BaP (P-62m, no. 189) / r2SCAN+rVV10 shifted to the HSE06 gap / static index of refraction (electronic only) 2.69 / optical dielectric constant 7.23 / n at 589 nm 3.03 / birefringence in the long-wavelength limit 0.381 / birefringence value (Δn) at λ = 589 nm 0.701 / optical absorption edge at 1 μm⁻¹ (direct transitions only) 1.70 eV
Ni<sub>2</sub>PtS<sub>6</sub> (C2/m, no. 12) / r2SCAN+rVV10 shifted to the HSE06 gap / static index of refraction (electronic only) 4.14 / optical dielectric constant 17.1 / n at 589 nm 4.20 / birefringence in the long-wavelength limit 0.899 / birefringence value (Δn) at λ = 589 nm 1.771 / optical absorption edge at 1 μm⁻¹ (direct transitions only) 0.90 eV
Na<sub>2</sub>CuFeF<sub>7</sub> (Cc, no. 9) / r2SCAN+U shifted to the HSE06 gap / static index of refraction (electronic only) 1.46 / optical dielectric constant 2.14 / n at 589 nm 1.48 / birefringence in the long-wavelength limit 0.028 / birefringence value (Δn) at λ = 589 nm 0.032 / Abbe number 42
Tl2TeAt4 (I4/mmm) / r2SCAN+rVV10 shifted to the HSE06 gap / static index of refraction (electronic only) 2.87 / optical dielectric constant 8.22 / n at 589 nm 3.54 / birefringence in the long-wavelength limit 0.789 / birefringence value (Δn) at λ = 589 nm 1.477 / optical absorption edge at 1 μm⁻¹ (direct transitions only) 1.88 eV
Na2PbThSe4 (P2/m) / r2SCAN+rVV10 shifted to the HSE06 gap / static index of refraction (electronic only) 2.60 / optical dielectric constant 6.73 / n at 589 nm 2.83 / birefringence in the long-wavelength limit 0.227 / birefringence value (Δn) at λ = 589 nm 0.311 / optical absorption edge at 1 μm⁻¹ (direct transitions only) 3.01 eV
CeAc3O6 (R-3) / r2SCAN+U shifted to the HSE06 gap / static index of refraction (electronic only) 1.90 / optical dielectric constant 3.62 / n at 589 nm 1.94 / birefringence in the long-wavelength limit 0.002 / birefringence value (Δn) at λ = 589 nm 0.007 / optical absorption edge at 1 μm⁻¹ (direct transitions only) 3.33 eV
C10H5Ag2N3O4 (Cc) / r2SCAN+rVV10 shifted to the HSE06 gap / static index of refraction (electronic only) 1.93 / optical dielectric constant 3.73 / n at 589 nm 2.01 / birefringence in the long-wavelength limit 0.445 / birefringence value (Δn) at λ = 589 nm 0.521 / Abbe number 14
LiMn<sub>2</sub>F<sub>6</sub> (C2, no. 5) / r2SCAN+U shifted to the HSE06 gap / static index of refraction (electronic only) 1.55 / optical dielectric constant 2.39 / n at 589 nm 1.61 / birefringence in the long-wavelength limit 0.181 / birefringence value (Δn) at λ = 589 nm 0.305 / optical absorption edge at 1 μm⁻¹ (direct transitions only) 2.69 eV
CsNaRu<sub>2</sub>O<sub>8</sub> (C2/m, no. 12) / r2SCAN shifted to the HSE06 gap / static index of refraction (electronic only) 1.94 / optical dielectric constant 3.75 / n at 589 nm 1.95 / birefringence in the long-wavelength limit 0.102 / birefringence value (Δn) at λ = 589 nm 0.073 / optical absorption edge at 1 μm⁻¹ (direct transitions only) 1.59 eV
CuNbF6 (Fm-3m) / r2SCAN shifted to the HSE06 gap / static index of refraction (electronic only) 1.84 / optical dielectric constant 3.39 / n at 589 nm 2.29 / optical absorption edge at 1 μm⁻¹ (direct transitions only) 2.49 eV / theoretical onset energy in excess of the band gap E<sub>g</sub> 0.54 eV / optical absorption edge at 10 μm⁻¹ (direct transitions only) 2.53 eV
V3SeI3Br4 (P1) / r2SCAN+U+rVV10 shifted to the HSE06 gap / static index of refraction (electronic only) 2.51 / optical dielectric constant 6.29 / n at 589 nm 2.44 / birefringence in the long-wavelength limit 0.373 / birefringence value (Δn) at λ = 589 nm 0.275 / optical absorption edge at 1 μm⁻¹ (direct transitions only) 1.58 eV
C<sub>6</sub>H<sub>8</sub>N<sub>6</sub>O<sub>4</sub> (P-1, no. 2) / r2SCAN+rVV10 shifted to the HSE06 gap / static index of refraction (electronic only) 1.78 / optical dielectric constant 3.16 / n at 589 nm 1.82 / birefringence in the long-wavelength limit 0.476 / birefringence value (Δn) at λ = 589 nm 0.533 / Abbe number 22
CaCuSi4O10 (P4/ncc) / r2SCAN shifted to the HSE06 gap / static index of refraction (electronic only) 1.57 / optical dielectric constant 2.48 / n at 589 nm 1.59 / birefringence in the long-wavelength limit 0.030 / birefringence value (Δn) at λ = 589 nm 0.033 / Abbe number 74 [observed: refractive index 1.636 (cuprorivaite, at 589 nm)]
KNaBr2 (R-3m) / r2SCAN+rVV10 shifted to the HSE06 gap / static index of refraction (electronic only) 1.65 / optical dielectric constant 2.73 / n at 589 nm 1.68 / birefringence in the long-wavelength limit 0.003 / birefringence value (Δn) at λ = 589 nm 0.003 / Abbe number 37
NaTlCu<sub>2</sub>F<sub>8</sub> (I422, no. 97) / r2SCAN shifted to the HSE06 gap / static index of refraction (electronic only) 1.60 / optical dielectric constant 2.56 / n at 589 nm 1.62 / birefringence in the long-wavelength limit 0.039 / birefringence value (Δn) at λ = 589 nm 0.045 / Abbe number 38
Rb<sub>12</sub>O<sub>5</sub>F<sub>2</sub> (C2/m, no. 12) / r2SCAN+rVV10 shifted to the HSE06 gap / static index of refraction (electronic only) 1.73 / optical dielectric constant 2.99 / n at 589 nm 1.82 / birefringence in the long-wavelength limit 0.039 / birefringence value (Δn) at λ = 589 nm 0.049 / optical absorption edge at 1 μm⁻¹ (direct transitions only) 2.68 eV
Y2Ti4O11 (C2/c) / r2SCAN shifted to the HSE06 gap / static index of refraction (electronic only) 2.14 / optical dielectric constant 4.59 / n at 589 nm 2.20 / birefringence in the long-wavelength limit 0.071 / birefringence value (Δn) at λ = 589 nm 0.080 / Abbe number 28
Fr2OsF6 (P-3m1) / r2SCAN shifted to the HSE06 gap / static index of refraction (electronic only) 1.60 / optical dielectric constant 2.57 / n at 589 nm 1.62 / birefringence in the long-wavelength limit 0.023 / birefringence value (Δn) at λ = 589 nm 0.024 / optical absorption edge at 1 μm⁻¹ (direct transitions only) 3.86 eV
CH<sub>4</sub>BaN<sub>6</sub>O<sub>4</sub> (P-1, no. 2) / r2SCAN+rVV10 shifted to the HSE06 gap / static index of refraction (electronic only) 1.79 / optical dielectric constant 3.21 / n at 589 nm 1.84 / birefringence in the long-wavelength limit 0.440 / birefringence value (Δn) at λ = 589 nm 0.519 / Abbe number 21
mullite-type Bi<sub>2</sub>Ga<sub>2</sub>Al<sub>2</sub>O<sub>9</sub> / r2SCAN shifted to the HSE06 gap / static index of refraction (electronic only) 1.98 / optical dielectric constant 3.92 / n at 589 nm 2.02 / birefringence in the long-wavelength limit 0.026 / birefringence value (Δn) at λ = 589 nm 0.028 / Abbe number 31
BaSrBiAt (R3m, no. 160) / r2SCAN+rVV10 shifted to the HSE06 gap / static index of refraction (electronic only) 2.67 / optical dielectric constant 7.12 / n at 589 nm 3.14 / birefringence in the long-wavelength limit 0.036 / birefringence value (Δn) at λ = 589 nm 0.066 / optical absorption edge at 1 μm⁻¹ (direct transitions only) 1.49 eV
BaSr<sub>4</sub>U<sub>3</sub>O<sub>14</sub> (Cmce, no. 64) / r2SCAN shifted to the HSE06 gap / static index of refraction (electronic only) 1.95 / optical dielectric constant 3.80 / n at 589 nm 1.99 / birefringence in the long-wavelength limit 0.025 / birefringence value (Δn) at λ = 589 nm 0.022 / Abbe number 31
LaNdS<sub>2</sub>F<sub>2</sub> (P4mm, no. 99) / r2SCAN shifted to the HSE06 gap / static index of refraction (electronic only) 2.29 / optical dielectric constant 5.26 / n at 589 nm 2.40 / birefringence in the long-wavelength limit 0.151 / birefringence value (Δn) at λ = 589 nm 0.196 / optical absorption edge at 1 μm⁻¹ (direct transitions only) 2.90 eV
SrBi<sub>2</sub>O<sub>4</sub> (I4<sub>1</sub>, no. 80) / r2SCAN shifted to the HSE06 gap / static index of refraction (electronic only) 2.15 / optical dielectric constant 4.62 / n at 589 nm 2.24 / birefringence in the long-wavelength limit 0.038 / birefringence value (Δn) at λ = 589 nm 0.053 / Abbe number 17
C<sub>24</sub>H<sub>24</sub>N<sub>4</sub>O<sub>4</sub>Si (P-1, no. 2) / r2SCAN+rVV10 shifted to the HSE06 gap / static index of refraction (electronic only) 1.75 / optical dielectric constant 3.05 / n at 589 nm 1.79 / birefringence in the long-wavelength limit 0.264 / birefringence value (Δn) at λ = 589 nm 0.319 / Abbe number 21
PrSc<sub>3</sub>(BO<sub>3</sub>)<sub>4</sub> (C2/c, no. 15) / r2SCAN shifted to the HSE06 gap / static index of refraction (electronic only) 1.80 / optical dielectric constant 3.22 / n at 589 nm 1.82 / birefringence in the long-wavelength limit 0.068 / birefringence value (Δn) at λ = 589 nm 0.071 / Abbe number 53
Tl<sub>3</sub>Er<sub>2</sub>YSe<sub>6</sub> (C2/m, no. 12) / r2SCAN+rVV10 shifted to the HSE06 gap / static index of refraction (electronic only) 2.73 / optical dielectric constant 7.44 / n at 589 nm 2.97 / birefringence in the long-wavelength limit 0.108 / birefringence value (Δn) at λ = 589 nm 0.140 / optical absorption edge at 1 μm⁻¹ (direct transitions only) 2.95 eV
CsPbFe2Br8 (Cm) / r2SCAN+U+rVV10 shifted to the HSE06 gap / static index of refraction (electronic only) 1.93 / optical dielectric constant 3.74 / n at 589 nm 2.01 / birefringence in the long-wavelength limit 0.056 / birefringence value (Δn) at λ = 589 nm 0.143 / optical absorption edge at 1 μm⁻¹ (direct transitions only) 1.97 eV
LiIO3 (P42/n) / r2SCAN shifted to the HSE06 gap / static index of refraction (electronic only) 1.85 / optical dielectric constant 3.42 / n at 589 nm 1.89 / birefringence in the long-wavelength limit 0.070 / birefringence value (Δn) at λ = 589 nm 0.075 / Abbe number 30 [observed: LiIO3 (P63): refractive index 1.86 (single crystal), electronic permittivity 3.06 (along c, measured optical dielectric tensor); LiIO3 (α, P63): size of the birefringence 0.15 (single crystal, approximate, no - ne)]
MnF3 (C2/c) / r2SCAN+U shifted to the HSE06 gap / static index of refraction (electronic only) 1.74 / optical dielectric constant 3.04 / n at 589 nm 1.88 / birefringence in the long-wavelength limit 0.148 / birefringence value (Δn) at λ = 589 nm 0.240 / optical absorption edge at 1 μm⁻¹ (direct transitions only) 2.38 eV
C<sub>14</sub>H<sub>20</sub>N<sub>2</sub>O<sub>4</sub> (C2/c, no. 15) / r2SCAN+rVV10 shifted to the HSE06 gap / static index of refraction (electronic only) 1.74 / optical dielectric constant 3.01 / n at 589 nm 1.78 / birefringence in the long-wavelength limit 0.362 / birefringence value (Δn) at λ = 589 nm 0.416 / Abbe number 22
LiHgInF<sub>6</sub> (P4<sub>2</sub>nm, no. 102) / r2SCAN shifted to the HSE06 gap / static index of refraction (electronic only) 1.55 / optical dielectric constant 2.40 / n at 589 nm 1.56 / birefringence in the long-wavelength limit 0.027 / birefringence value (Δn) at λ = 589 nm 0.028 / Abbe number 51